CuSeO4·H2O (P-1): theory against experiment

Volume: calculated: r2SCAN+rVV10 10.27 Å³/atom; r2SCAN+U 10.69 Å³/atom; DFT-r2SCAN 10.73 Å³/atom | experiment: 10.67 Å³/atom (diffraction)